PBE predicts that matlockite-type BaFBr has a V/N of 26.1 A^3/atom. Experimentally, it has a volume of 25.20 Å³/atom (diffraction).
MACE-MPA-0 (machine-learned potential) gives lonsdaleite (C) a V/N of 5.8 A^3/atom. In experiments on it, the volume is 5.66 Å³/atom (diffraction).
PBE predicts that calcite-type VBO3 (without spin polarization) has a V/N of 8.9 A^3/atom. As measured, VBO3 (R-3c) has a volume of 8.64 Å³/atom (diffraction).
PET-MAD-S 1.6 (machine-learned potential) gives cubic CdY2S4 (space group Fd-3m, cubic) (at a pressure of 1.5 GPa) a V/N of 24.9 A^3/atom.
LDA predicts that TaSnSe4 (space group P-3m1) has a V/N of 22.9 A^3/atom.
SevenNet-l3i5 (machine-learned potential) predicts that trigonal Ti3Sr2BaO9 (space group P-3m1, trigonal) (ε_biax = +0.75% in the (0001) plane) has a V/N of 12.7 A^3/atom.
CHGNet 0.3.0 (machine-learned potential) gives rhombohedral Nb2LiNaO6 (space group R3, rhombohedral) (ε_biax = +1% in the (0001) plane) a V/N of 12.2 A^3/atom.
r2SCAN gives rhombohedral TaLiN2 (space group R-3m, rhombohedral) a V/N of 12.5 A^3/atom.
PBE predicts that IrNi3Si4 (space group Pm) (-1% biaxial strain in the (100) plane) has a V/N of 12.8 A^3/atom.
r2SCAN gives tetragonal AuO2 (space group P42/mnm, tetragonal) a V/N of 11.9 A^3/atom.
PBEsol gives orthorhombic MoW4V3Zr2 (space group Cmm2, orthorhombic) (uniaxially strained by +3% along [010]) a V/N of 15.9 A^3/atom.
PBE+U predicts that cubic TiSrO3 (space group Pm-3m, cubic) has a V/N of 12.4 A^3/atom. As measured, it has a volume of 11.85 Å³/atom (diffraction).